{"compound": "Nb2O5", "space_group": "Pbam", "system": "+0.75% biaxial strain in the (010) plane", "observed": "unstrained Nb2O5 (C2/c): volume = 11.91 Å³/atom (diffraction)", "method": "PET-OMat-S (machine-learned potential)", "V/N [Å³ per atom]": 18.6}
{"compound": "TaNbO5", "space_group": "Pmm2, orthorhombic", "system": "+2% equibiaxial strain in (100), other strain components zero", "method": "GGA-PBE", "elastic strain energy [meV atom⁻¹]": 11.25, "average of the two in-plane principal stresses (tension taken as positive) [GPa]": 6.247}
{"compound": "Fe5Pt3Ni2", "space_group": "P4/mmm, tetragonal", "system": "external pressure of 2.5 GPa", "method": "MACE-MPA-0 (machine-learned potential)", "V/N [Å³ per atom]": 13.0}
{"compound": "SiGe", "space_group": "Pmm2", "system": "+3% biaxial strain in the (001) plane, other dimensions held", "observed": "Si0.5Ge0.5 (diamond-type random alloy, Fd-3m): highest zone-centre phonon = 490 cm⁻¹ (film, 300 K, Raman scattering)", "method": "Tersoff (force field)", "remark": "without LO-TO splitting", "highest-frequency Γ mode without LO–TO splitting [cm-1]": 464}
{"compound": "SrSnS3", "space_group": "R3m, rhombohedral", "method": "GGA-PBEsol", "V/N [Å³ per atom]": 23.4}
{"compound": "CdZrO3", "space_group": "Pm-3m, cubic", "system": "fixed CaZrO3 cell", "method": "GGA-PBEsol", "electronic density of states near the Fermi level (within about 0.2 eV) [states/eV per atom]": 0.238}
{"compound": "SnSi2", "space_group": "P3m1, trigonal", "method": "GGA-PBE", "V/N [Å³ per atom]": 25.4}
{"compound": "zinc-blende FeN", "space_group": "F-43m", "method": "GGA-PBE", "electronic density of states near the Fermi level (within about 0.2 eV) [states/eV per atom]": 0.652, "Fermi velocity averaged over the Fermi surface [10⁵ m/s]": 3.644}
{"compound": "YAgMn3O8", "space_group": "P3m1", "method": "PBE+U", "net magnetization [μB/atom]": 0.69}
{"compound": "ErSi2", "space_group": "P6/mmm", "method": "r²SCAN+D4", "remark": "doubtful", "electronic density of states near the Fermi level (within about 0.2 eV) [states/eV per atom]": 1.277, "Fermi velocity averaged over the Fermi surface [10⁵ m/s]": 3.035}
{"compound": "CdZnS2", "space_group": "P3m1", "system": "-2.4% biaxial strain in the (10-10) plane", "method": "r²SCAN", "V/N [Å³ per atom]": 21.9}
{"compound": "Mn2FeNi", "space_group": "P4mm", "system": "+3% uniaxial strain along [100]", "method": "GGA-PBEsol", "remark": "doubtful", "net magnetization [μB/atom]": 0.58}